DFT results

With GLLB-SC, we obtain for AlB₂N₃ [Cm, #8] (under 3 GPa) an average electron effective mass of 0.97 m_e. Calculations on C3BrN [P21/m] (at 8 GPa) with HSE06+D3 yield an a-axis length of 4.685 angstrom, a lattice parameter b of 5.363 angstrom, a cell parameter along the c axis of 5.678 angstrom, a ρ_calc of 3.092 g/cm^3, a mean nearest-neighbour distance of 1.295 angstrom and a shortest C–neighbor distance in the first coordination shell of 1.157 angstrom. With PET-OMAD-S (machine-learned potential), we obtain for BaCaCd₂Bi₄ [Imma, #74] (remark: without LO-TO splitting) a top zone-centre optical mode of 139 1/cm. Calculations on Cu₄AgAl₅ [P4/mmm, #123] (uniaxial strain ∥ [110]: +1.2%) with DFT-HSE06 yield a theoretical energy band gap of 0.0 eV. Calculations on ZrTi₅C₄ [P3m1, #156] with GFN1-xTB (tight binding) (remark: without LO-TO splitting) yield a top zone-centre optical mode of 587 1/cm. Calculations on CaIn₅O₈ [F-43m, #216] with MACE-MPA-0 (machine-learned potential) yield a V/N of 15 Å³/atom. Calculations on Cu2TlAlSe4 [Ama2] with DFT-r2SCAN yield an E_form of -0.5 eV atom⁻¹. In the lab, WB (I41/amd) shows a volume of 10.27 Å³/atom (diffraction). Calculations on α-WB with HISS yield a V/N of 10 Å³/atom. Calculations on BaSbO₃ [C2/m, #12] with DFT-r2SCAN yield a V/N of 15 Å³/atom. With DFT-r2SCAN, we obtain for GeSi2O6 [C222] (-1.6% biaxial strain in the (001) plane) a first-shell Si bond distance (max.) of 1.610 angstrom and a lattice strain Δd/d_0 of the (001) planes of 1.939 %. With DFT-PBEsol, we obtain for D019 Fe3Ga [P63/mmc] (-1% biaxial strain in the (0001) plane) a net spin moment of 1.6 Bohr magnetons per atom. With vdW-DF-C09, we obtain for RbKSc₂P₂O [I4mm, #107] (in the RbKSc₂As₂O lattice) an average DOS within approximately ±0.2 eV of the Fermi level of 0.188 states/eV per atom. Calculations on U₂Cu₄As₅ [I4/mmm, #139] with r²SCAN+SOC yield a theoretical energy band gap of 0.0 eV. Calculations on LaRu₂In₂B [P4/mmm, #123] with PET-OMat-S (machine-learned potential) yield a C44 of 67.07 GPa, a Poisson's ratio (Voigt–Reuss–Hill average) of 0.234, an isotropic aggregate V_P of 5.154 km s⁻¹, a transverse sound velocity v_t of the polycrystalline aggregate of 3.037 km s⁻¹ and a Debye temperature derived from elastic moduli of 375.8 K. With DFT-r2SCAN, we obtain for Hf₃Nb₃Pt₂ [Pmm2, #25] (uniaxial strain ∥ [010]: -3%) an average DOS within approximately ±0.2 eV of the Fermi level of 0.567 states/eV per atom, a total energy per atom referenced to zero strain of 16.36 meV atom⁻¹ and a uniaxial stress (+ tensile, − compressive) of -9.821 GPa. With DFT-PBEsol, we obtain for Hg₄ZnSe₅ [R-3m, #166] an E_form of -0.2 eV atom⁻¹. With WC, we obtain for La₂ZrN₂Se₂ [I4/mmm, #139] a theoretical energy band gap of 0.5 eV. Calculations on NaAg₂AlCl₆ [R3, #146] with AM05 yield an average electron effective mass of 0.35 m_e. Calculations on Sc2SnN3 [P-3m1] with PET-OMAD-S (machine-learned potential) yield a Hill shear modulus of 121.4 GPa, a polycrystalline Young's modulus (Hill) of 297.2 GPa, a C11 of 346.4 GPa, a C12 of 95.09 GPa, a C13 of 92.82 GPa and a C33 of 361.7 GPa. In the lab, unstrained TeO2 (P41212) shows a band gap of 3.58 eV (powder, 295 K, diffuse reflectance). With DFT (LDA), we obtain for α-TeO₂ (uniaxial strain ∥ [001]: +1%) a theoretical energy band gap of 2.9 eV. With optB86b-vdW, we obtain for Ni₆Zn₂N [P4/mmm, #123] an average DOS within approximately ±0.2 eV of the Fermi level of 0.732 states/eV per atom. Calculations on Cr₃Al [Pm-3n, #223] with AM05 yield an average DOS within approximately ±0.2 eV of the Fermi level of 0.693 states/eV per atom. Calculations on YAu₄Li₂ [I4/mmm, #139] (in the YAu₄Ag₂ lattice) with DFT-r2SCAN yield an average DOS within approximately ±0.2 eV of the Fermi level of 0.440 states/eV per atom. Calculations on ScPt7 [Fm-3m] with DFT (LDA) yield a V/N of 15 Å³/atom. With RPA@r²SCAN, we obtain for MgHgSe₂ [R3m, #160] an E_form of -0.8 eV atom⁻¹. Calculations on NaSeO₂F [P2₁/m, #11] with DFT (LDA) yield a theoretical direct gap E_g,dir of 3.710 eV. Calculations on ZrPtSe₂Te₂ [P-3m1, #164] with DFT-r2SCAN yield an average DOS within approximately ±0.2 eV of the Fermi level of 0.196 states/eV per atom. Calculations on Cs₃NbO₈ [I-42m, #121] with DFT-PBEsol yield an average electron effective mass of 1.73 m_e. With BEEF-vdW, we obtain for Ti₂Cu₃Ni [Cmmm, #65] (in the Ti₂Cu₃Al lattice) an average DOS within approximately ±0.2 eV of the Fermi level of 0.947 states/eV per atom, a spin polarization around the Fermi energy of 19.82 % and a max. atomic spin moment m_s of 0.667 Bohr magnetons. With AM05, we obtain for Zn2WMoN4 [P-6m2] a theoretical energy band gap of 0.2 eV. Calculations on C₅H₁₀N₂O₆ [P2₁, #4] (under 4 GPa) with DFT (LDA) yield a theoretical direct gap E_g,dir of 4.612 eV. Calculations on Cs₂Cu₂CrTe₄ [C2/m, #12] with PBEsol+DMFT yield a maximum long-time d-shell magnetic moment in the paramagnetic phase of 3.525 Bohr magnetons and a largest instantaneous d-shell magnetic moment of 3.716 Bohr magnetons.